Calculations on a Co_In center in scandium indium nitride Sc3In2N5 (C2/m, no. 12) (1/6 substitution) with HSE06 yield a computed maximum bandgap in the neighbourhood of the Fermi energy of 2.488 eV and a computed electronic gap between occupied and empty levels of 2.488 eV.

Calculations on a neutral Na_i center in intermetallic NaBaBi (P31m, no. 157) (27-atom host supercell) with HSEsol (remark: doubtful: the step to a band edge, which was taken from another method's bands, may not hold here) yield a computed maximum bandgap in the neighbourhood of the Fermi energy of 0.510 eV and a computed electronic gap between occupied and empty levels of 0.000 eV.

With PBE, we obtain for In substituting for Si (6-fold site) in GeSi2N4 (R3m) (1 in 8) a computed maximum bandgap in the neighbourhood of the Fermi energy of 1.641 eV and a computed electronic gap between occupied and empty levels of 0.000 eV.

With r2SCANh, we obtain for the lithium beryllium phosphide LiBeP (P4/nmm, no. 129) a computed maximum bandgap in the neighbourhood of the Fermi energy of 2.015 eV and a computed electronic gap between occupied and empty levels of 2.015 eV.

With HSE06+D3(BJ), we obtain for CdI2-type magnesium bromide (P-3m1, no. 164) (at a (0001) biaxial strain of -0.5%) a computed maximum bandgap in the neighbourhood of the Fermi energy of 5.720 eV and a computed electronic gap between occupied and empty levels of 5.720 eV. As measured, unstrained MgBr2 (P-3m1) has a band gap of 8.2 eV.

With HSEsol, we obtain for Se substituting for Br in CsK3Br4 (Im-3m) (25% Se) a computed maximum bandgap in the neighbourhood of the Fermi energy of 2.198 eV, a computed electronic gap between occupied and empty levels of 0.792 eV, a total spin moment per cell of 1 μB and a largest atomic spin magnetic moment of 0.513 μB.

Calculations on a neutral V_O center (site 5 of 6) in hafnium zirconium oxide HfZr3O8 (Amm2, no. 38) (24-atom host supercell) with PBEsol yield a computed maximum bandgap in the neighbourhood of the Fermi energy of 2.838 eV and a computed electronic gap between occupied and empty levels of 0.983 eV.

Calculations on a Mg_Al center (site 5 of 5) in indium aluminum nitride InAl5N6 (P3m1, no. 156) (6.67% Mg doping) with PBE0 (remark: doubtful: the moment doesn't fit the electron count, so bands are partly filled on this k-mesh) yield a computed maximum bandgap in the neighbourhood of the Fermi energy of 2.551 eV, a computed electronic gap between occupied and empty levels of 0.000 eV, a total spin moment per cell of 0.778 μB and a largest atomic spin magnetic moment of 0.198 μB.

With r2SCAN, we obtain for a neutral V_Ba center in tetragonal perovskite barium titanate (30-atom host supercell) a computed maximum bandgap in the neighbourhood of the Fermi energy of 2.218 eV and a computed electronic gap between occupied and empty levels of 0.000 eV. Experiment gives undoped BaTiO3 (P4mm) a band gap of 3.1 eV (single crystal).

With HSE06@PBE, we obtain for a neutral Pt-on-Hf antisite in HfPtS2Se2 (Pm) (24-atom cell) a computed maximum bandgap in the neighbourhood of the Fermi energy of 1.199 eV and a computed electronic gap between occupied and empty levels of 1.199 eV.

Calculations on CdH2O2 (P-3m1, no. 164) with HSE06@PBE yield a computed maximum bandgap in the neighbourhood of the Fermi energy of 3.297 eV and a computed electronic gap between occupied and empty levels of 3.297 eV. In experiments on CdH2O2 (P-3m1), the band gap is 4.45 eV (nanostructure, 40 nm, optical absorption).

With PBE0, we obtain for scrutinyite-type tin dioxide a computed maximum bandgap in the neighbourhood of the Fermi energy of 3.849 eV and a computed electronic gap between occupied and empty levels of 3.849 eV. In the lab, SnO2 (Pbcn) shows a band gap of 3.74 eV (film, optical transmission).

With r2SCAN, we obtain for a Ga_Zn center (site 1 of 2) in magnesium zinc oxide MgZn2O3 (P3m1, no. 156) (1/8 substitution) a computed maximum bandgap in the neighbourhood of the Fermi energy of 1.611 eV and a computed electronic gap between occupied and empty levels of 0.000 eV. Measurements on MgZn2O3 (alloy, P63mc) find a band gap of 3.99 eV (film, optical transmission).

Calculations on the gallium aluminum oxide GaAlO3 (R-3, no. 148) with AM05 yield a computed maximum bandgap in the neighbourhood of the Fermi energy of 3.641 eV and a computed electronic gap between occupied and empty levels of 3.641 eV. Experiment gives GaAlO3 (alloy, R-3c) a band gap of 6.45 eV (film, XPS energy-loss onset).

Calculations on As substituting for Te in rock-salt SrTe (Fm-3m) (1 in 16) with B3LYP yield a computed maximum bandgap in the neighbourhood of the Fermi energy of 1.860 eV, a computed electronic gap between occupied and empty levels of 0.802 eV, a total spin moment per cell of 1 μB and a largest atomic spin magnetic moment of 0.269 μB. As measured, undoped SrTe (Fm-3m) has a smallest direct gap of 3.6 eV (optical spectroscopy).

Calculations on Cd3SSeTe (P3m1, no. 156) with r2SCAN yield a computed maximum bandgap in the neighbourhood of the Fermi energy of 0.469 eV and a computed electronic gap between occupied and empty levels of 0.469 eV.

With optB88-vdW, we obtain for a Li_Be center in beryllium iodide (C2/c, no. 15) (1/10 substitution) a computed maximum bandgap in the neighbourhood of the Fermi energy of 4.030 eV and a computed electronic gap between occupied and empty levels of 0.000 eV.

With rVV10, we obtain for the magnesium aluminum nitride Mg3Al2N4 (C2/c, no. 15) a computed maximum bandgap in the neighbourhood of the Fermi energy of 2.823 eV and a computed electronic gap between occupied and empty levels of 2.823 eV.

With PBE, we obtain for a Hg_Ga center (next to 3 As and 1 P) in Ga3Al2P3As2 (Cm, no. 8) (11.1% Hg doping) a computed maximum bandgap in the neighbourhood of the Fermi energy of 1.123 eV and a computed electronic gap between occupied and empty levels of 0.000 eV.

Calculations on a neutral Al-on-Sc antisite (site 2 of 2) in Sc3AlN4 (Pmmm) (under +0.75% of biaxial strain in the (100) plane ({110} on the underlying cubic axes), 32-atom cell) with LDA yield a computed maximum bandgap in the neighbourhood of the Fermi energy of 0.290 eV and a computed electronic gap between occupied and empty levels of 0.290 eV.

Calculations on manganese sulfide (I-4m2, no. 119) (at a (001) biaxial strain of +2%) with PBE yield a computed maximum bandgap in the neighbourhood of the Fermi energy of 1.192 eV and a computed electronic gap between occupied and empty levels of 1.192 eV.

Calculations on a neutral O_i center in selenium (P3_121, no. 152) (27-atom host supercell) with HSE06 yield a computed maximum bandgap in the neighbourhood of the Fermi energy of 1.119 eV and a computed electronic gap between occupied and empty levels of 1.119 eV. In the lab, undoped Se (P3121) shows a band gap of 1.8 eV (0 K).

With HSE06@PBE, we obtain for an Al_Ga center (site 2 of 2) in defect chalcopyrite mercury gallium selenide (1/10 substitution) a computed maximum bandgap in the neighbourhood of the Fermi energy of 1.801 eV and a computed electronic gap between occupied and empty levels of 1.801 eV. Experiment gives undoped HgGa2Se4 (defect chalcopyrite, I-4) a band gap of 1.95 eV (298 K).

With PBEsol, we obtain for a neutral V_Ge center in alpha-PbO2-type germanium dioxide (Pbcn, no. 60) (24-atom host supercell) a computed maximum bandgap in the neighbourhood of the Fermi energy of 1.961 eV and a computed electronic gap between occupied and empty levels of 0.000 eV. Experiment gives undoped GeO2 (rutile, P42/mnm) a band gap of 4.6 eV.

Calculations on a neutral F vacancy (4-fold site) in BaSrF4 (R-3m) (24-atom cell) with PBE yield a computed maximum bandgap in the neighbourhood of the Fermi energy of 4.923 eV and a computed electronic gap between occupied and empty levels of 0.420 eV.

With HSE06, we obtain for SnGe3SSe3 (Pm, no. 6) a computed maximum bandgap in the neighbourhood of the Fermi energy of 1.211 eV and a computed electronic gap between occupied and empty levels of 1.211 eV.

With PBEsol, we obtain for a neutral Cd_Zn center (site 3 of 4) in Cd2Zn2S3Se (P3m1, no. 156) (48-atom host supercell) a computed maximum bandgap in the neighbourhood of the Fermi energy of 0.792 eV and a computed electronic gap between occupied and empty levels of 0.792 eV.

With LDA, we obtain for a neutral Hf-on-Ti antisite in HfTiO4 (C2/m) (36-atom cell) a computed maximum bandgap in the neighbourhood of the Fermi energy of 2.784 eV and a computed electronic gap between occupied and empty levels of 2.784 eV. Measurements on HfTiO4 (orthorhombic, Pbcn) find an optical gap of 3.42 eV (film, as deposited, indirect allowed transition, XPS Hf:Ti 0.48:0.52, optical absorption).

With HSEsol, we obtain for ScInSi2O7 (C2, no. 5) a computed maximum bandgap in the neighbourhood of the Fermi energy of 5.376 eV and a computed electronic gap between occupied and empty levels of 5.376 eV.

Calculations on a Li_Zn center (site 2 of 5) in Zn5S4Se (R3m, no. 160) (20% Li doping) with rVV10 yield a computed maximum bandgap in the neighbourhood of the Fermi energy of 1.476 eV and a computed electronic gap between occupied and empty levels of 0.000 eV.

Calculations on a neutral V_P center in Al2AsP (P-4m2, no. 115) (64-atom host supercell) with PBE+D3(BJ) yield a computed maximum bandgap in the neighbourhood of the Fermi energy of 1.224 eV and a computed electronic gap between occupied and empty levels of 0.000 eV.

Calculations on a Sn_Ga center (site 2 of 4) in gallium aluminum nitride GaAlN2 (R3m, no. 160) (25% Sn doping) with PBEsol (remark: doubtful: the moment doesn't fit the electron count, so bands are partly filled on this k-mesh) yield a computed maximum bandgap in the neighbourhood of the Fermi energy of 0.800 eV and a computed electronic gap between occupied and empty levels of 0.000 eV.